First-principles data

1. magnesium niobium oxide (Mg3Nb6O11) (P-3m1, #164): r²SCAN (remark: without LO-TO splitting) ω_max(Γ) 709 cm⁻¹
2. schafarzikite-type zinc antimonite: r²SCAN (remark: without LO-TO splitting) ω_max(Γ) 740 cm⁻¹; vs measured: highest zone-centre phonon 676 cm⁻¹ (micro-Raman)
3. magnesium mercury selenide (MgHgSe2) (Pmn21, #31): HSEsol (remark: without LO-TO splitting) ω_max(Γ) 299 cm⁻¹
4. In6WO12 (R-3): r²SCANh (remark: without LO-TO splitting) ω_max(Γ) 838 cm⁻¹
5. SrTeO4 (Pbcn): r²SCANh (remark: without LO-TO splitting) ω_max(Γ) 808 cm⁻¹
6. marcasite-type ruthenium ditelluride: r²SCANh (remark: without LO-TO splitting) ω_max(Γ) 244 cm⁻¹; vs measured: RuTe2 (Pa-3): highest zone-centre phonon 247 cm⁻¹ (single crystal, 80 K, far-infrared reflectance peak)
7. strontium lanthanum oxide (Sr2La2O5) (Cmcm, #63): HSE (remark: without LO-TO splitting) ω_max(Γ) 518 cm⁻¹
8. Dy2VO5 (P21/c): r²SCAN+U (remark: without LO-TO splitting) ω_max(Γ) 821 cm⁻¹
9. barium tungstate (BaWO4) (P21/c, #14): r²SCANh (remark: without LO-TO splitting) ω_max(Γ) 943 cm⁻¹; vs measured: BaWO4 (scheelite, I41/a): highest zone-centre phonon 926 cm⁻¹ (single crystal, 300 K, Raman scattering)
10. ZnSn(BO3)2 (R-3, #148): r²SCANh (remark: without LO-TO splitting) ω_max(Γ) 1258 cm⁻¹
11. rubidium scandium oxide (RbScO2) (P63/mmc, #194): r²SCANh (remark: without LO-TO splitting) ω_max(Γ) 613 cm⁻¹
12. rubidium hafnium oxide (Rb2HfO3) (Cmcm, #63): r²SCAN0 (remark: without LO-TO splitting) ω_max(Γ) 746 cm⁻¹